Simulation summary

## SnMnCl$_6$ in R3, no. 146
rev-vdW-DF2 results
a: 6.322 Å
lattice parameter c: 17.51 Å
crystallographic density D$_x$: 3.175 g/cm3
mean nearest-neighbour (NN) spacing: 2.480 Å
shortest center-to-vertex distance in the Cl coordination polyhedron: 2.474 Å
maximum distance from Cl to its first-shell neighbors: 2.520 Å

## NbZrHfN$_3$ in P$\bar{3}$m1, no. 164, -3% biaxial strain parallel to (0001)
DFT-PBEsol results
a: 3.073 Å
lattice parameter c: 15.92 Å
crystallographic density D$_x$: 10.32 g/cm3
mean nearest-neighbour (NN) spacing: 2.200 Å
shortest center-to-vertex distance in the N coordination polyhedron: 2.183 Å
maximum distance from N to its first-shell neighbors: 2.260 Å

## FeCo2Ni in P4/mmm
DFT-PBEsol results
a: 2.445 Å
lattice parameter c: 7.077 Å
crystallographic density D$_x$: 9.124 g/cm3
mean nearest-neighbour (NN) spacing: 2.445 Å
shortest center-to-vertex distance in the Fe coordination polyhedron: 2.445 Å
maximum distance from Fe to its first-shell neighbors: 2.493 Å

## beta-WP$_2$, +0.5% biaxial strain parallel to (100)
DFT-PBE results
a: 3.179 Å
cell length b: 11.27 Å
lattice parameter c: 5.028 Å
crystallographic density D$_x$: 9.066 g/cm3
mean nearest-neighbour (NN) spacing: 2.283 Å
shortest center-to-vertex distance in the P coordination polyhedron: 2.176 Å
experiment: WP2 (Cmc21): a = 3.168, b = 11.165, c = 4.975 Å (295 K, X-ray diffraction, on the paper's own axes); unstrained WP2 (MoP2 type, Cmc21): density = 9.17 g/cm³